First-principles data

| crystal | symmetry | functional | remark | highest mode slope [cm-1/GPa] | highest mode Gruneisen parameter | least Gruneisen parameter of modes from 50 cm-1 | bulk modulus [GPa] | experimental value |
|---|---|---|---|---|---|---|---|---|
| AuBe5-type HfNi5 | - | r²SCAN | - | 3.9 | 1.96 | 0.6 | 204 | - |
| barium manganese niobate (Ba3MnNb2O9) | P-3m1 | r2SCAN+U | - | 6.3 | 1.15 | 0.0 | 142 | - |
| Mn3ZnC | Pm-3m | r²SCAN | - | 6.6 | 1.19 | 0.17 | 119 | - |
| wurtzite BeO | P63mc | r²SCAN | - | 3.1 | 0.77 | 0.13 | 226 | bulk modulus 249 GPa (wurtzite (B4), 300 K, ultrasonic) |
| Y6BiO12 | R-3 | r²SCAN | In frozen waves, with the same functional and other k-points, the mode nearest to the one at 115 cm⁻¹ lies at 126, so that frequency is doubtful | 6.2 | 1.49 | 0.9 | 153 | - |
| delafossite LaCuO2 | - | r²SCAN | - | 6.7 | 1.11 | 0.8 | 107 | bulk modulus 154 GPa (delafossite, powder, 298 K, 3rd-order Birch-Murnaghan fit, high-pressure XRD) |
| AgBiF4 | P4/mmm | r²SCAN | - | 4.2 | 0.89 | 0.89 | 79 | - |
| Ta5N6 | P63/mcm | r²SCAN | - | 3.8 | 1.74 | 0.86 | 308 | bulk modulus 287 GPa (powder, synchrotron XRD in a diamond anvil cell to 41 GPa) |
| CaPdSi | P21/c | r²SCAN | - | 3.3 | 0.56 | -0.6 | 65 | - |
| Gd7YO12 | I212121 | r²SCAN | - | 5.3 | 1.34 | -1.0 | 143 | - |
| YNiPb | Pnma | r²SCAN | - | 4.1 | 1.96 | 1.1 | 90 | - |
| marcasite-type cobalt diselenide | - | r²SCAN | - | 4.9 | 1.95 | 0.6 | 99 | - |